DFT results

Crystal  Space group  lab value  Functional  Result
tetragonal Hf2Si (dihafnium silicide)  I4/mcm, no. 140  -  DFT-r2SCAN  mean linear thermal expansion at 300 K in the full quasi-harmonic approximation by r2SCAN 7.1 10⁻⁶/K; share of the positive part of the expansion at 300 K that modes with a negative Grüneisen parameter cancel, by r2SCAN 0.00 %; lowest thermal expansion in any direction at 300 K by r2SCAN 5.2 10⁻⁶/K; highest thermal expansion in any direction at 300 K by r2SCAN 10.3 10⁻⁶/K
trigonal SrMg2Bi2  P-3m1, no. 164  -  r2SCAN+rVV10  mean linear thermal expansion at 300 K in the full quasi-harmonic approximation by r2SCAN 15.0 10⁻⁶/K; share of the positive part of the expansion at 300 K that modes with a negative Grüneisen parameter cancel, by r2SCAN 1 %
Mg2SiO4  Fd-3m  linear thermal expansion coefficient 10.2 10⁻⁶/K (293 to 973 K, X-ray powder diffraction)  DFT-r2SCAN  mean linear thermal expansion at 300 K in the full quasi-harmonic approximation by r2SCAN 6.8 10⁻⁶/K; share of the positive part of the expansion at 300 K that modes with a negative Grüneisen parameter cancel, by r2SCAN 0.00 %